crystal & symmetry & experiment & functional & atomic volume [Å3/atom] \\
\hline
Sr2ZrTiO6 & I4/m, No. 87 & - & rigid-ion Morse (force field) & 13.1 \\
PtSSe & P21/m, No. 11 & - & DFT-LDA & 18.3 \\
zinc-blende SiGe & F-43m & - & r2SCAN meta-GGA & 21.5 \\
YInGa4Al2N8 & Pm, No. 6 & - & GGA-PBEsol & 12.4 \\
FeNiB2 & Amm2, No. 38 & - & DFT-LDA & 7.5 \\
BiSb3Se2Te4 & Cm & - & GGA-PBEsol & 30.5 \\
KRb3Se2Br6Cl6 & R3m, No. 160 & - & r2SCAN+D3(BJ) & 29.6 \\
VCoSi & Pnma, No. 62 & volume = 12.23 Å³/atom (293 K, diffraction) & GGA-PBE & 12.0 \\
ScZnAlO4 & R3m & - & MACE-MPA-0 (machine-learned potential) & 11.6 \\
Si2SeS3 & Cm, No. 8 & - & PBE+D3(BJ) & 24.6 \\
W2MoS6 & Cm, No. 8 & - & MACE-MPA-0+D3(BJ) (machine-learned potential) & 17.6 \\
Ti2HfCN2 & I4/mmm, No. 139 & - & PET-OMAD-S (machine-learned potential) & 10.4 \\